crystal	space group	case	theory	remark	result	observed
beta-MgPd3	-	compare: elements	RPBE	-	V_RPBE 16.12 Å³ per atom; RPBE enthalpy of formation ΔH_f at 0 K -0.467 eV/atom	-
TiNi2ZnSb2	P-4m2	-	PBE	-	enthalpy of formation -0.42 eV/atom	-
Sc7ZrTi	Ama2	-	r2SCAN	the magnetic order is undecided	site magnetic moment (max.) 0.69 Bohr magnetons; J_s 0.15 T; abs(P(E_F)) 9 %; energetic preference for ferromagnetism over the lowest-lying alternative ordering -10 meV per magnetic atom	-
KCaScS3	P21/m, #11	-	r2SCAN+rVV10	-	mean atomic volume 23.0 Å³ per atom	-
BaCoTeO6	P312, #149	double counting: following, kelvin: 600	PBEsol+DMFT at 600 K, paramagnetic	-	paramagnetic DFT+DMFT gap 0.7 eV; maximum persistent local moment μ_loc (one Cartesian component, paramagnetic DMFT) 1.0 Bohr magnetons; largest DMFT instantaneous local moment m_inst along the spin quantisation axis 1.55 Bohr magnetons	-
MoMn4B2P	I4/mcm, #140	-	r2SCAN	-	enthalpy of formation -0.35 eV/atom	-
Ca4MnO5	R-3m, #166	-	r2SCAN+U	-	site magnetic moment (max.) 4.34 Bohr magnetons; J_s 0.00 T; energetic preference for ferromagnetism over the lowest-lying alternative ordering -4 meV per magnetic atom	-
Tl3Fe2Cl9	P63mc	-	r2SCAN+U+rVV10	-	magnetic moment 0.00 μB per atom	-
Lu3BO6	Cmc21, #36	-	r2SCAN	-	mass density 9.15 g cm⁻³; energy above the lowest-energy combination of other phases 68 meV per atom; cohesive energy E_c 7.15 eV/atom	-
clinosafflorite (cobalt diarsenide)	-	-	PBE	-	mean atomic volume 15.7 Å³ per atom	volume 15.42 Å³/atom (diffraction)
Cs2K4Fe2O5	C2/m	-	r2SCAN	-	enthalpy of formation -1.46 eV/atom	-
ZrFe4Co6Pd	P4/mmm, #123	-	PBE	-	site magnetic moment (max.) 2.81 Bohr magnetons; J_s 1.51 T; abs(P(E_F)) 25 %; energetic preference for ferromagnetism over the lowest-lying alternative ordering 111 meV per magnetic atom	-
Hf(TeO3)F2	P-1, #2	-	r2SCAN+rVV10	-	mass density 7.63 g cm⁻³; energy above the lowest-energy combination of other phases 6 meV per atom; cohesive energy E_c 5.57 eV/atom	-
CaReF6	R-3	-	r2SCAN	-	site magnetic moment (max.) 1.49 Bohr magnetons; J_s 0.00 T; energetic preference for ferromagnetism over the lowest-lying alternative ordering -1 meV per magnetic atom	-
CaZrTeO6	Pna21	-	r2SCAN	-	calculated bandgap 3.70 eV	-
HfAuGa	F-43m	-	PBE	-	enthalpy of formation -0.48 eV/atom	-
anhydrous beryllium sulfate (BeSO4)	P-43n, #218	-	G0W0 with the Bethe-Salpeter equation (from r2SCAN)	-	calculated optical band gap (G0W0-BSE) 9.21 eV; lowest direct exciton energy (G0W0+BSE) 9.21 eV; calculated electron–hole binding energy counted in the optical gap E_opt 1.50 eV	-
Zr2NbN2	P4/nmm, #129	-	r2SCAN	-	mass density 7.48 g cm⁻³; cohesive energy E_c 7.03 eV/atom; DOS at E_F 0.42 per eV per atom	-
chromous fluoride (CrF2)	P21/c, #14	-	r2SCANh	-	calculated bandgap 3.15 eV	-
Rb3Mg2HgBi3	Pmmn, #59	-	r2SCAN+rVV10	-	magnetic moment 0.00 μB per atom	-
Na2PdC2	Fddd	-	r2SCAN+rVV10	-	mass density 3.30 g cm⁻³; energy above the lowest-energy combination of other phases 98 meV per atom; cohesive energy E_c 4.37 eV/atom	-
W6Ni6C	Fd-3m, #227	-	r2SCAN	-	enthalpy of formation -0.07 eV/atom	-
Sr5Si3	I4/mcm	-	r2SCAN	-	magnetic moment 0.00 μB per atom	-
tetragonal thallium monoselenide	-	-	HSE06	-	calculated direct band gap 1.29 eV; mass density 7.95 g cm⁻³	smallest direct gap 0.99 eV (in the basal plane, polarised optical measurement), density 8.15 g/cm³ (tetragonal)
Sr3MnRuO7	I4mm, #107	-	r2SCAN	-	enthalpy of formation -2.46 eV/atom	-
TeOBr2Cl2	P1, #1	-	optB86b-vdW	-	mass density 3.66 g cm⁻³	-
HgPtF6	R-3	no spin	r2SCAN	-	enthalpy of formation -1.59 eV/atom	-
Cs2NaMnBr6	I4/mmm	-	r2SCAN+U+rVV10	-	mean atomic volume 32.0 Å³ per atom	-
Mo3Al8	C2/m, #12	-	r2SCAN	-	magnetic moment 0.00 μB per atom	-
TaRh3B	Pm-3m, #221	-	r2SCAN	-	mass density 12.35 g cm⁻³; cohesive energy E_c 6.39 eV/atom; DOS at E_F 1.02 per eV per atom	-
CsTlWO4	P-3m1, #164	-	HSE06	-	calculated bandgap 5.20 eV	-
Na5ReO6	C2/m, #12	-	r2SCAN	-	enthalpy of formation -1.91 eV/atom	-